Simulation summary

Q: What does GGA-PBEsol give for orthorhombic InBiO<sub>4</sub> (space group Cmmm, No. 65) (+1.5% biaxial strain in the (001) plane, other dimensions held)?
A: The strain energy is 5.404 meV per atom and the half-trace of the in-plane stress tensor (compression negative) is 4.129 GPa.

Task: estimate the HSE12s+SOC result for tetragonal BaScAu<sub>2</sub> (space group P4/mmm, No. 123).
Answer: mean atomic volume 24.6 A^3/atom

Task: estimate the GGA-PBEsol result for lithium niobate-type magnesium titanate (remark: without LO-TO splitting).
Answer: highest Γ-point phonon frequency 780 1/cm
As measured, MgTiO3 (R-3) has a highest zone-centre phonon of 714 cm⁻¹ (powder, 293 K, Raman spectroscopy).

Q: What does HSE give for NiCu2In4 (space group R-3m)?
A: The lowest ω<sub>opt</sub>(Γ) (< 0 if imaginary) is 71.47 1/cm.

Q: What does GGA-PBEsol give for monoclinic Na<sub>2</sub>In<sub>2</sub>OSe<sub>3</sub> (space group C2, No. 5)?
A: The lowest ω<sub>opt</sub>(Γ) (< 0 if imaginary) is 53.98 1/cm.

Task: estimate the MACE-MPA-0 (machine-learned potential) result for orthorhombic TaVAl (space group Imma, No. 74).
Answer: bulk modulus B<sub>0</sub> 159 GPa

Task: estimate the optB88-vdW result for trigonal Li<sub>2</sub>RhO<sub>2</sub>F (space group P-3m1, No. 164) (remark: without LO-TO splitting).
Answer: highest Γ-point phonon frequency 597 1/cm

Task: estimate the r²SCAN result for orthorhombic Ta<sub>3</sub>Ru (space group Immm, No. 71).
Answer: electron-phonon coupling strength λ 0.278 and electron mean free path at 300 K 12.27 nm

Q: What does HSEsol give for IrRuPt₂O₈ (space group Immm, #71) (remark: doubtful: the cell and its end members may not have kept one structure)?
A: The energy relative to the composition-weighted average of RuPtO<sub>4</sub> and IrPtO<sub>4</sub> in their Cmmm forms is -70.56 meV per atom.

Task: estimate the HSE result for WIrCuAl3 (space group P2/m) (remark: doubtful: it includes the strain energy of another functional's geometry).
Answer: ΔH<sub>f</sub> -0.10 eV per atom

Task: estimate the SCAN+rVV10 result for hexagonal TiSTe (space group P6<sub>3</sub>mc, No. 186).
Answer: mean atomic volume 23.5 A^3/atom

Task: estimate the GGA-PBEsol result for tetragonal Sc<sub>3</sub>Au<sub>2</sub>Pt (space group P4/mmm, No. 123).
Answer: C<sub>33</sub> 160.2 GPa, C<sub>44</sub> 52.56 GPa, ħω_p (directional average) 5.394 eV, bare in-plane plasma frequency ω<sub>p</sub>,ab 5.915 eV, c-axis Drude plasma frequency 4.159 eV and direction-averaged resistivity scaling figure of merit (ρ<sub>0λ</sub>) 9.711 10⁻¹⁶ Ω m²

Q: What does GGA-PBEsol give for tetragonal WPtAl<sub>2</sub> (space group P4/mmm, No. 123)?
A: The Debye temperature Θ<sub>D</sub> from the average sound velocity is 360.9 K.

Task: estimate the r2SCAN+D3(BJ)+SOC result for cubic Nb<sub>6</sub>SbAl (space group Pm-3, No. 200).
Answer: average DOS within approximately ±0.2 eV of the Fermi level 1.261 states/eV per atom

Q: What does MACE-MPA-0 (machine-learned potential) give for LiHg2GaTe4 (space group I-42m)?
A: The bulk modulus B<sub>0</sub> is 27 GPa.

Q: What does GGA-PBEsol give for zinc oxide (+1.5% shear strain between [1-100] and [11-20]) (remark: without LO-TO splitting)?
A: The highest Γ-point phonon frequency is 530 1/cm.
Experiment gives unstrained ZnO (P63mc) a highest zone-centre phonon of 551.7 cm⁻¹ (single crystal, 10 K, inelastic neutron scattering).